Computed values

wurtzite gallium(III) antimonide, -1% isotropic strain within the (10-10) plane by PBEsol (remark: without LO-TO splitting) → highest optical phonon frequency at Γ 226 1/cm [measured: GaSb (F-43m): highest zone-centre phonon = 226 cm⁻¹ (by Raman scattering, on a bulk sample)]